DFT results

According to r²SCAN, beta-MgSO4 has a volume of 11.4 Å³ per atom. As measured, it has a volume of 11.30 Å³/atom (4 K, diffraction).